Simulation summary

## Bi$_3$Al$_4$Sb [I4mm]
DFT-PBEsol results
softest optical mode frequency at q = 0 (negative if unstable): 46.20 1/cm

## TiGa$_4$O$_8$ [C2/m], at 2 GPa
DFT-r2SCAN results
mean atomic volume: 11.1 A^3/atom

## CoTi$_4$Zr [P4/mmm]
SevenNet-l3i5 (machine-learned potential) results
elastic stiffness constant C$_{44}$: 22.37 GPa
ν$_{VRH}$: 0.418
v$_L$ (polycrystal): 5.479 km/s
transverse acoustic velocity v$_T$ in polycrystalline form: 2.058 km/s
elastic-constant Debye temperature T$_D$: 268.8 K

## InB$_6$N$_4$As$_3$ [Imm2], -1.6% biaxial strain in the (010) plane
DFT-r2SCAN results
mean atomic volume: 10.0 A^3/atom

## W6CoPtNi4 [Amm2], -3% biaxial strain in the (100) plane
DFT-r2SCAN results
mean atomic volume: 12.9 A^3/atom

## AlHgBr$_4$ [P$\bar{1}$]
r2SCAN+D3(BJ) results
CBM effective mass: 1.39 mₑ

## galena (PbS) [Fm-3m]
DFT-PBEsol results
mean atomic volume: 25.6 A^3/atom
measured: volume = 25.86 Å³/atom (120 K, diffraction)

## Zn$_6$ScY [P4/mmm]
DFT-HSE06 results
electronic density of states near the Fermi level (within about 0.2 eV): 0.594 states/eV per atom

## SbAlPAs [Cm]
MACE-MPA-0 (machine-learned potential) results
mean atomic volume: 25.2 A^3/atom

## ordered In$_{0.25}$Ga$_{0.75}$P [P3m1], -1% biaxial strain in the (10-10) plane
GFN1-xTB (tight binding) results
mean atomic volume: 22.9 A^3/atom

## Cu$_2$Ni$_5$ [Immm]
DFT-HSE06 results
magnetic moment per atom: 0.60 μB/atom

## Ti2Ta2Ru2Co3Ni3 [Cm]
DFT-r2SCAN results
remark: doubtful: the cells may differ in a second way, such as a distortion that only some of them made, so their differences needn't come from the stated change
E − E(R3m ordering): -2.794 meV/atom

## Sn$_3$Pb$_2$MgTe$_5$Se [Cm]
DFT-PBEsol results
calculated E$_g$^dir: 0.436 eV

## CdSc$_2$ [I4/mmm]
MACE-MPA-0 (machine-learned potential) results
remark: without LO-TO splitting
top zone-centre optical mode: 179 1/cm

## CuAgPdO$_4$ [Imma]
MACE-MPA-0 (machine-learned potential) results
softest optical mode frequency at q = 0 (negative if unstable): 57.16 1/cm

## Ca10N4SeS3 [P1]
PET-OMAD-S (machine-learned potential) results
ΔE$_f$: -1.42 eV atom⁻¹

## zirconium germanate [Cmmm]
rigid-ion Morse (force field) results
mean atomic volume: 11.1 A^3/atom
measured: ZrGeO4 (I41/a): volume = 10.41 Å³/atom (diffraction)

## KAsS$_3$ [Immm]
mBEEF results
remark: doubtful
m$_h$* (harmonic average over directions): 1.196 mₑ

## HgCsN$_3$O$_6$ [R3], -1.5% biaxial strain in the (0001) plane
PET-OMat-S (machine-learned potential) results
E(ε) − E(0): 0.735 meV/atom
avg. in-plane stress (+ = tension): -0.512 GPa

## Sb$_4$Ta$_2$O$_{11}$ [P$\bar{1}$], -1.5% biaxial strain in the (001) plane
DFT-PBEsol results
remark: doubtful
m$_h$* (harmonic average over directions): 3.134 mₑ

## AlB$_5$N$_6$ [P3m1], at 3 GPa
DFT-PBEsol results
mean atomic volume: 6.6 A^3/atom

## Ge4SSe2Te [P2/m]
DFT-r2SCAN results
a: 6.921 Å
b-axis length: 4.006 Å
unit cell dimension c: 6.939 Å
mass per unit volume: 5.571 g cm⁻³
mean NN distance: 2.800 Å
cell angle beta (conventional cell): 109.6 °

## triclinic C10H10AuN2Te8 [P-1, no. 2]
DFT (LDA) results
remark: doubtful: it includes the strain energy of another functional's geometry
ΔE$_f$: 0.25 eV atom⁻¹

## Cu3VSe4 [Imm2]
r2SCAN-L results
remark: doubtful: it includes the strain energy of another functional's geometry
ΔE$_f$: -0.39 eV atom⁻¹

## InB7P6As2 [P3m1], +1.6% biaxial strain in the (0001) plane
DFT (LDA) results
electronic density of states near the Fermi level (within about 0.4 eV): 0.123 states/eV per atom

## CdTiSO6 [P-31c]
DFT-PBEsol results
elastic stiffness constant C$_{13}$: 76.01 GPa
elastic stiffness constant C$_{33}$: 155.0 GPa
elastic stiffness constant C$_{44}$: 43.09 GPa
ν$_{VRH}$: 0.326
v$_L$ (polycrystal): 6.657 km/s
transverse acoustic velocity v$_T$ in polycrystalline form: 3.386 km/s

## AlCoPt [P6$_3$/mmc]
DFT-r2SCAN results
remark: doubtful; without LO-TO splitting
top zone-centre optical mode: 366 1/cm

## GaIr$_2$Mn [Fm$\bar{3}$m]
MACE-MPA-0 (machine-learned potential) results
ΔE$_f$: -0.37 eV atom⁻¹

## C$_{11}$H$_{24}$Cl$_6$Ga$_2$Te$_2$ [P$\bar{1}$]
rVV10 results
mean atomic volume: 12.9 A^3/atom

## NbAgRb$_2$O$_4$ [I$\bar{4}$2m]
DFT-PBEsol results
CBM effective mass: 0.58 mₑ

## HgCd$_2$SeTe$_2$ [Imm2], on the lattice of Pb2HgSeTe2
DFT-PBEsol results
remark: doubtful: a control may not isolate what it is meant to, or may not be quite as described
electronic density of states near the Fermi level (within about 0.2 eV): 0.560 states/eV per atom

## TlKBr$_2$ [R$\bar{3}$m]
DFT (LDA) results
mean atomic volume: 32.8 A^3/atom